LDA run on Ta4As3P5 (P1) finished: volume = 16 Å³ per atom
rigid-ion Morse (force field) run on trigonal MgZn5O6 (P-3m1, No. 164), uniaxially strained by +0.5% along [0001] finished: volume = 9 Å³ per atom
PET-OMAD-S (machine-learned potential) run on fergusonite LaNbO4 (C2/c, No. 15), (010) in-plane biaxial strain of +1% finished: volume = 14 Å³ per atom [measured: unstrained LaNbO4 (C2/c): volume = 13.95 Å³/atom (diffraction)]
LDA run on trigonal In5AlAs3Bi3 (P3m1, No. 156) finished: volume = 31 Å³ per atom
PBEsol run on MgCdZn2Se4 (R3m) finished: volume = 25 Å³ per atom
PET-OMat-S (machine-learned potential) run on Ag2CdI4 (I-42m), +1.2% biaxial strain in the (100) plane finished: volume = 41 Å³ per atom
vdW-DF3-opt1 run on tetragonal WPtNi (I4mm, No. 107) finished: volume = 14 Å³ per atom
r²SCAN run on tetragonal Nb10MnRe (I4/mmm, No. 139) finished: volume = 17 Å³ per atom